Computed values

## vacancy-ordered double perovskite cesium zirconium bromide
HSE06+BSE results
lowest direct exciton binding energy: 1.426 eV
excitation energy of the lowest-lying bright excitonic state: 2.814 eV

## CaAg2In (space group P4/mmm, tetragonal)
DFT (PBEsol) results
average volume per atom: 21.4 A^3/atom

## ZnSbAs2 (space group Cm)
HISS results
calculated band gap: 0.00 eV

## Zr3TiBi2Sb2 (space group P3m1, trigonal)
HSE06 hybrid DFT results
remark: without LO-TO splitting
highest phonon wavenumber at q = 0 (without LO–TO splitting): 245 cm-1

## CaV2O6 (space group C2/m)
DFT (PBEsol) results
lowest zone-centre optic mode frequency (negative when imaginary): 107.3 cm-1

## PoCl (space group C2/m)
rVV10 results
bulk modulus: 19 GPa

## cadmium indium telluride (space group I4/m, tetragonal)
HSE06 hybrid DFT results
average volume per atom: 36.6 A^3/atom
observed: CdIn2Te4 (I-4): volume 34.10 Å³/atom (diffraction)

## Be2Zn2SeS3 (space group C2, monoclinic)
r2SCAN meta-GGA results
E_form: -1.04 eV/atom